Calculated properties

With PBE+U, we obtain for MnCr2Mg2O8 (space group Pmn21, no. 31) an a-axis lattice constant of 5.923 angstrom, a lattice parameter b of 4.940 angstrom and a lattice parameter c of 9.522 angstrom.

Calculations on TiZn2 (space group P63/mmc) (-1.5% uniaxial strain along [11-20], other dimensions held) with PET-OMat-S (machine-learned potential) yield a strain-induced change in total energy of 2.043 meV/atom and an applied uniaxial stress (σ > 0 for tension) of -2.913 GPa.

With GGA-PBE, we obtain for SnPdNi2 (space group Fm-3m, no. 225) an a-axis lattice constant of 6.105 angstrom, a density of 10.00 g/cm3 and a mean nearest-neighbor separation of 2.643 angstrom.

Calculations on Al3PtRu4Ti2 (space group R3m, no. 160) (under uniaxial strain of +1.5% in the [0001] direction) with GGA-PBE yield a calculated E_gap of 0.00 eV.

With rigid-ion Morse (force field), we obtain for Mg2ZnO3 (space group P-3m1) (-1.2% uniaxial strain along [0001]) a strain-induced change in total energy of 1.157 meV/atom and an applied uniaxial stress (σ > 0 for tension) of -3.274 GPa.

With GGA-PBE, we obtain for K2SnCl6 (space group P21/c) (remark: doubtful: it includes the strain energy of another functional's geometry) a total-energy difference E − E_P4/mnc of -6.51 meV/atom.

Calculations on akimotoite (MgSiO3) (space group R-3, no. 148) with PBE+D3(BJ) yield an average volume per atom of 9.0 Å³/atom. In the lab, it shows a volume of 8.75 Å³/atom (diffraction).

With CHGNet 0.3.0+D3(BJ) (machine-learned potential), we obtain for ZrTiS4 (space group P-3m1, no. 164) ((0001) biaxial strain, ε = +2.4%) a strain-induced change in total energy of 8.383 meV/atom and an average in-plane normal stress (+ tensile, − compressive) of 3.291 GPa.

Calculations on O3-CrNaO2 (uniaxial [1-100] strain of -3%, laterally clamped) with GGA-PBE (remark: not the ground state) yield a maximum local spin moment of 2.693 Bohr magnetons.

Calculations on Nb4HfC2N3 (space group R3m, no. 160) with GGA-PBE yield a D(E) averaged from about 0.2 eV below to about 0.2 eV above EF of 0.329 states/eV per atom.

With SevenNet-0 (machine-learned potential), we obtain for LuLaO3 (space group P3m1, no. 156) an average volume per atom of 14.8 Å³/atom.

With HSE06+D3(BJ), we obtain for In7P5As2 (space group Imm2, no. 44) (ordered, space group Imm2, 43% unlike pairs) (remark: doubtful: it includes the strain energy of another functional's geometry) a configurational energy relative to the ordered Imm2 structure containing 29% unlike pairs of 0.193 meV/atom.